Calculated properties

* Sr3Sb2O8 (R-3m, rhombohedral), (0001) plane strained biaxially by -2%: DFT (PBEsol) electron band mass 0.35 m₀
* SnCs2ClBr5 (I4mm, tetragonal): HSE06 hybrid DFT electron band mass 0.48 m₀
* KYIn2Cl6 (R3), +1.5% shear strain between [1-100] and [0001]: SCAN (remark: doubtful) electron band mass 0.97 m₀
* Mg2LaZnSb3 (P63/mmc): r2SCAN meta-GGA electron band mass 0.46 m₀
* α-cristobalite GeO2, shear strain of +1.2% between the [100] and [001] directions: HSE06 hybrid DFT electron band mass 0.45 m₀
* TiWO5 (Pmc21), +0.75% uniaxial strain along [100]: DFT (PBEsol) electron band mass 1.01 m₀
* CsHI2 (I4/mcm), -0.5% uniaxial strain along [100]: r2SCAN meta-GGA electron band mass 0.67 m₀
* HgB2C8N8 (P-3m1, trigonal), under an applied pressure of 1 GPa: HLE16 electron band mass 1.48 m₀
* Al2SSe2 (Cc), -0.5% uniaxial strain along [001]: DFT (PBEsol) electron band mass 0.22 m₀
* Al4GaSc3N8 (Cm, monoclinic), ε_biax = +2% in the (010) plane, all other strains zero: MS-B86bl electron band mass 0.32 m₀
* CuCdGaS3 (Cc), P1 order with 71% unlike pairs: r2SCAN+D3(BJ) electron band mass 0.15 m₀
* NaLi2AcSb2 (P-3m1): r2SCAN meta-GGA electron band mass 0.40 m₀
* MgZnSiO4 (Cm): WC electron band mass 0.34 m₀
* Ag6AsPS8 (Pm, monoclinic): DFT (PBEsol) electron band mass 0.16 m₀
* Zn5Be2S7 (R3m, rhombohedral), (0001) plane strained biaxially by +1%: HSE06 hybrid DFT electron band mass 0.26 m₀
* Sn2Ga2AgLiSe8 (Imm2, orthorhombic): r2SCAN meta-GGA electron band mass 0.14 m₀
* C2H2N2S (Pnma, orthorhombic): HSE06+D3(BJ) electron band mass 1.69 m₀
* MgSr2S3 (P-3m1, trigonal): MS2 electron band mass 0.44 m₀
* SiN2 (Pa-3), -2.4% biaxial strain in the (001) plane: SCAN+rVV10 electron band mass 0.68 m₀
* zinc-blende CdSe (F-43m), +0.8% biaxial strain in the (110) plane: mBEEF electron band mass 0.11 m₀ [experiment: CdSe (F-43m): electron mass = 0.119 m_e (film, doped, 10.5 nm, 4.2 K, cyclotron resonance)]
* Pd2CaSrO6 (Amm2, orthorhombic), uniaxial strain ε = -0.8% along [010]: LAK (remark: doubtful) electron band mass 1.40 m₀
* CrBaO4 (I41/a, tetragonal): r2SCAN meta-GGA electron band mass 3.62 m₀
* Mg3Cd5S7Te (Cm, monoclinic): GLLB-SC electron band mass 0.23 m₀
* SnGe4S3Te2 (R3m), +1.6% biaxial strain in the (0001) plane: DFT (PBEsol) (remark: doubtful: the gap is so narrow that the bands may be inverted) electron band mass 0.12 m₀
* LiClF6 (R-3): DFT (PBEsol) (remark: doubtful) electron band mass 4.77 m₀
* AuCuK2I6 (I4/mmm, tetragonal): EV93 electron band mass 0.32 m₀
* InScYN3 (Imm2, orthorhombic): LDA (VWN) electron band mass 0.38 m₀
* rhombohedral FeBiO3, shear strain of +1.8% between the [1-100] and [11-20] directions: r2SCAN meta-GGA electron band mass 3.75 m₀
* AlCa2AgTe4 (I-42m, tetragonal): r2SCAN+rVV10 electron band mass 0.22 m₀
* C12H8O2S (C2/c, monoclinic): r2SCAN+D3(BJ) electron band mass 3.60 m₀
* CdZnSnO4 (Pmma), -3% uniaxial strain along [001], other dimensions held: r2SCAN meta-GGA electron band mass 0.21 m₀
* HfLi2K2S4 (C2/m, monoclinic): DFT (PBEsol) (remark: doubtful) electron band mass 0.48 m₀